Q: What does DFT-r2SCAN give for hexagonal C2 Ga1 Ge1 Mo4 [P-6m2] (-3% uniaxial strain parallel to [0001])?
A: The DOS near EF (about ±0.2 eV) is 0.498 states/eV per atom, the energy difference ΔE with respect to the unstrained lattice is 6.578 meV per atom and the applied uniaxial stress (σ > 0 for tension) is -5.035 GPa.

Task: estimate the SCAN+rVV10 result for orthorhombic P3 W1 Y1 [Cmcm].
Answer: formation energy -0.35 eV atom⁻¹

Task: estimate the DFT-r2SCAN result for trigonal Hg2 Se1 Te5 Zn4 [P3m1] (remark: without LO-TO splitting).
Answer: highest optical phonon frequency at Γ 219 cm^-1

Task: estimate the DFT-PBEsol result for ScAl3P4S12Se4 [P1].
Answer: effective mass of electrons 0.77 m_e

Q: What does DFT-r2SCAN give for orthorhombic Co1 Fe3 Ni7 Pt1 [Pmm2]?
A: The atomic volume is 11.4 Å3/atom.

Q: What does DFT-r2SCAN give for trigonal Ac2 F2 Se1 Te1 [P-3m1]?
A: The ΘD (elastic) is 259.9 K.

Q: What does DFT-HSE06 give for KFeSe2 [C2/c] (-1.5% biaxial strain in the (001) plane)?
A: The net spin moment is 0.00 μB/atom.

Q: What does PET-OMat-S (machine-learned potential) give for tetragonal Cd1 Ru2 Sc8 Zn1 [I4/mmm]?
A: The formation energy is -0.29 eV atom⁻¹.

Q: What does r2SCAN0 give for monoclinic Be1 Cd1 Hg4 Te8 Zn2 [Cm]?
A: The theoretical band gap is 1.55 eV.

Task: estimate the r2SCAN+D3(BJ) result for C6H4F8N2O6 [P-1] (-1.5% uniaxial strain along [100]).
Answer: atomic volume 10.4 Å3/atom
In experiments on unstrained C6H4F8N2O6 (P-1), the volume is 11.69 Å³/atom (293 K, diffraction).

Task: estimate the SOGGA result for trigonal Mo1 Se1 Ta1 Te3 [P3m1].
Answer: DOS near EF (about ±0.4 eV) 0.488 states/eV per atom and largest single-site spin moment (m_max) 0.027 Bohr magnetons

Task: estimate the N12-SX result for trigonal As2 Pb2 Po2 S3 [P-3m1].
Answer: theoretical band gap 0.48 eV